DD-r2SCANH run on orthorhombic CdZnSeTe [I212121] finished: theoretical band gap = 1.85 eV
SCAN run on WC-type RuB, -1% (10-10) biaxial strain finished: theoretical band gap = 0.00 eV
N12-SX run on trigonal TiMo3S4Te4 [P3m1] finished: theoretical band gap = 0.00 eV
HSE run on MnAu2Ga [Fm-3m], +1.2% uniaxial strain along [110] finished: theoretical band gap = 0.00 eV
HSE run on wurtzite SiGe [P63mc], -1.2% biaxial strain in the (0001) plane finished: theoretical band gap = 0.98 eV [observed: Si0.5Ge0.5 (alloy, amorphous): optical gap = 1.43 eV (film, hydrogenated a-Si,Ge:H, about 50 at.% Ge, magnetron sputtered, Tauc plot)]
r²SCAN run on spinel CdIn2O4 [Fd-3m], -0.5% [001] uniaxial strain finished: theoretical band gap = 1.57 eV
HSE run on monoclinic Cu2SnTe3 [Cm] (remark: doubtful) finished: theoretical band gap = 0.29 eV
HISS run on orthorhombic Sr2IrRhN2 [Pmmm] finished: theoretical band gap = 0.00 eV
r²SCAN run on SrAl4S7 [C2/c], -2% uniaxial strain along [010] finished: theoretical band gap = 3.37 eV
mBEEF run on CaAl3Ge [Cm] finished: theoretical band gap = 0.00 eV
HSEsol run on orthorhombic CaO2 [Cmcm], -1.5% (001) biaxial strain finished: theoretical band gap = 4.42 eV
DFT-LDA run on hexagonal BN finished: theoretical band gap = 4.02 eV [observed: band gap = 6.4 eV (hexagonal, approximate)]
HSE03 run on orthorhombic Hf6Mo3TlIn2 [Cmmm] finished: theoretical band gap = 0.00 eV
r2SCAN+SOC run on rhombohedral Pb2Sn2SeTe3 [R3m], +1% (0001) biaxial strain finished: theoretical band gap = 0.34 eV
HISS+SOC run on rhombohedral Rb2InBiI6 [R-3], -3.6% biaxial (11-20) strain at constant perpendicular cell length (remark: doubtful: the cells may be in different spin or electronic states, so their differences needn't come from the stated change) finished: theoretical band gap = 0.35 eV
DFT-LDA run on ZrSiO4 [I-4m2] finished: theoretical band gap = 4.80 eV [observed: ZrSiO4 (I41/amd): band gap = 7.1 eV (estimate from synchrotron-excited luminescence spectra)]
PBEsol+DMFT run on B2 NiMn [Pm-3m], +4.5% uniaxial strain along [111] finished: theoretical band gap = 0.00 eV [observed: unstrained NiMn (L1_0, P4/mmm): band gap = 0 eV (a metal, no gap)]
DSH run on rhombohedral AlGaZnO4 [R3m] finished: theoretical band gap = 5.38 eV
evGW@r2SCAN run on trigonal Sr3Ti2ZrO9 [P-3m1] finished: theoretical band gap = 4.80 eV
HSE run on monoclinic Sn2Se2S [Pm] finished: theoretical band gap = 0.00 eV
SG4 run on Ti3HfCN3 [I4mm] finished: theoretical band gap = 0.00 eV
HSE run on orthorhombic YSO [Cmce], at the lattice parameters of LaSO finished: theoretical band gap = 2.11 eV
vdW-DF3-opt1 run on monoclinic ZrS3 [P21/m] finished: theoretical band gap = 1.00 eV [observed: optical gap = 2.2 eV (ZrSe3 type, optical absorption)]
HSE run on orthorhombic FeZnAl [Fmm2] finished: theoretical band gap = 0.00 eV